{"compound": "Zn2Cd3SSe4", "space_group": "Imm2", "system": "+0.75% biaxial strain in the (001) plane", "method": "DFT-PBEsol", "volume per atom [A^3/atom]": 25}
{"compound": "SrSnP2O8", "space_group": "P-3", "method": "BLYP", "volume per atom [A^3/atom]": 14, "measured": "SrSnP2O8 (C2/c): volume = 13.23 Å³/atom (293 K, diffraction)"}
{"compound": "Ag6S2Se", "space_group": "I4/mmm", "method": "HISS", "volume per atom [A^3/atom]": 21}
{"compound": "LiRhPdZn", "space_group": "F-43m", "method": "SCAN+rVV10", "volume per atom [A^3/atom]": 13}